{"formula": "ZnHgSSe", "sg": "P3m1, No. 156", "case": "+0.5% biaxial strain in the (11-20) plane", "xc": "PBEsol", "volume per atom [Å3/atom]": 23.9}
{"formula": "molybdenum", "experiment": "volume 15.58 Å³/atom (diffraction)", "xc": "PBEsol", "volume per atom [Å3/atom]": 15.3}
{"formula": "Cd2GeZnS4", "sg": "Amm2, No. 38", "case": "at 6 GPa", "xc": "PBE+D3(BJ)", "volume per atom [Å3/atom]": 17.7}
{"formula": "CoRu7", "sg": "P4/mmm, No. 123", "xc": "SevenNet-l3i5 (machine-learned potential)", "volume per atom [Å3/atom]": 13.6}